Task: estimate the DFT-PBE result for ordered Sn0.4Ge0.6Te (space group C2/m) (strained +3.6% in shear between [100] and [010]).
Answer: E_strain 6.847 meV/atom and shearing stress 2.088 GPa

Q: What does DFT-PBEsol give for B6P5N (space group Cm)?
A: The hole effective mass (harmonic mean over directions) is 0.308 m0.

Task: estimate the GFN1-xTB (tight binding) result for WSSe (space group P-3m1) (+3% biaxial strain in the (0001) plane, other dimensions held).
Answer: E_strain 21.19 meV/atom and half-trace of the in-plane stress tensor (compression negative) 5.966 GPa

Task: estimate the PET-OMat-S (machine-learned potential) result for RbZn2Al2 (space group I4/mmm) (remark: doubtful: it relaxed to a cell whose proportions differ from the given one's by over 8%).
Answer: enthalpy of formation 0.16 eV/atom

Task: estimate the DFT-PBEsol result for beta′-ZnAu.
Answer: cell volume per atom 15.2 Å³/atom
As measured, it has a volume of 15.58 Å³/atom (diffraction).

Q: What does DFT-PBEsol give for ordered In0.75Ga0.25Se (space group I422) (biaxially strained by -1.2% in the (110) plane)?
A: The strain perpendicular to the (110) plane is 0.847 %.

Task: estimate the DFT-HSE06 result for CuMnF4 (space group Cmmm).
Answer: maximum local spin moment 4.033 μB

Task: estimate the revPBE result for AlCoAg (space group I4mm) (+4.5% biaxial (001) strain at constant perpendicular cell length).
Answer: D(E) averaged from about 0.2 eV below to about 0.2 eV above E_F 0.525 states/eV per atom

Q: What does DFT-r2SCAN give for hcp Pd (space group P63/mmc)?
A: The elastic constant C33 is 272.0 GPa, the elastic constant C44 is 24.76 GPa, the Poisson's ratio (Voigt–Reuss–Hill average) is 0.424, the longitudinal sound velocity v_l (polycrystalline) is 4.364 km s⁻¹, the v_t (polycrystal) is 1.588 km s⁻¹ and the Debye temperature Θ_D from the average sound velocity is 217.5 K.
Experiment gives Pd (Fm-3m) a longitudinal speed of sound of 4.599 km/s (298 K, quasi-isotropic) and a Debye temperature of 274 K (bulk value). Experiment gives Pd (fcc, Fm-3m) a Poisson's ratio of 0.39 and a transverse speed of sound of 1900 m/s.

Q: What does GFN1-xTB (tight binding) give for ordered Ga0.5Al0.5As (space group Cm) (biaxially strained by +1% in the (001) plane)?
A: The cell volume per atom is 23.1 Å³/atom.

Q: What does DFT-PBEsol give for LuInSi2O7 (space group C2)?
A: The average electron effective mass is 0.44 m0.

Task: estimate the DFT-PBE result for NiPtSi2 (space group Pmc21) (biaxially strained by -3% in the (100) plane).
Answer: D(E) averaged from about 0.2 eV below to about 0.2 eV above E_F 0.235 states/eV per atom, E_strain 18.89 meV/atom and half-trace of the in-plane stress tensor (compression negative) -7.678 GPa